First-principles data

Task: estimate the PBE+D3(BJ) result for Ca2H2ClBr (space group P4mm).
Answer: lattice constant a 3.807 Å, c lattice constant 7.259 Å, density 3.118 g/cc, average nearest-neighbor distance 2.504 Å, shortest H–neighbor distance in the first coordination shell 2.272 Å and maximum distance from H to its first-shell neighbors 2.325 Å

Q: What does MACE-MPA-0 (machine-learned potential) give for ordered ZnGa0.5Al1.5O4 (space group Cm) (+2% uniaxial strain along [010])?
A: The total energy per atom referenced to zero strain is 1.916 meV atom⁻¹ and the applied uniaxial stress (σ > 0 for tension) is 2.946 GPa.

Task: estimate the PET-OMAD-S (machine-learned potential) result for ordered Ta0.5Nb0.5WMo (space group Amm2) (-2% uniaxial strain along [010]).
Answer: volume 16.0 A^3/atom

Q: What does DFT-PBE give for LuNaSSe (space group I41md)?
A: The softest optical mode frequency at q = 0 (negative if unstable) is 53.23 cm-1, the mean clamped-ion dielectric constant is 6.090 and the zero-frequency electronic refractive index (directional average) is 2.468.

Q: What does rev-vdW-DF2 give for TaNbRu2 (space group P4/mmm) (-1.6% biaxial strain in the (001) plane)?
A: The electronic density of states near the Fermi level (within about 0.2 eV) is 0.824 states/eV per atom and the Fermi-surface average of v_F is 4.249 10⁵ m/s.

Task: estimate the PET-MAD-S 1.6 (machine-learned potential) result for 2H-GaSb (at 3 GPa).
Answer: volume 27.4 A^3/atom

Q: What does PET-MAD-S 1.6 (machine-learned potential) give for B4N3P (space group Pmm2) (remark: without LO-TO splitting)?
A: The highest optical phonon frequency at Γ is 1081 cm-1.

Task: estimate the PBE+D4 result for sphalerite-type CdSe (+0.75% biaxial strain in the (111) plane).
Answer: volume 29.1 A^3/atom
In experiments on unstrained CdSe (P63mc), the volume is 28.05 Å³/atom (diffraction).

Q: What does DFT-PBEsol give for ordered Na0.5Li0.5FeF3 (space group Amm2) (+1% uniaxial strain along [100])?
A: The magnetic moment per atom is 0.80 Bohr magnetons per atom.

Task: estimate the WC result for Li3Cu (space group Pm-3m) (remark: without LO-TO splitting).
Answer: highest optical phonon frequency at Γ 457 cm-1

Task: estimate the MACE-MPA-0 (machine-learned potential) result for CaLa2TiO6 (space group P21/c) (+1.5% uniaxial strain along [010]).
Answer: volume 13.9 A^3/atom

Task: estimate the MACE-MPA-0 (machine-learned potential) result for PtPd2Co3Si3 (space group Amm2).
Answer: volume 12.6 A^3/atom

Q: What does DFT-PBE give for Sc4In3N7 (space group C2/m) (+1% uniaxial strain along [010])?
A: The CBM effective mass is 0.90 m_e.

Q: What does HSE06@PBE give for NaBiO2 (space group C2/c) (+1.5% uniaxial strain along [001], other dimensions held)?
A: The computed band gap E_g is 1.96 eV.

Task: estimate the PBE+U result for Ca2CoMoO6 (space group I4/m).
Answer: volume 11.8 A^3/atom

Q: What does MACE-MPA-0 (machine-learned potential) give for Ba2MgB6O12 (space group R-3)?
A: The volume is 12.1 A^3/atom.
In the lab, Ba2MgB6O12 (R-3) shows a volume of 11.57 Å³/atom (293 K, diffraction).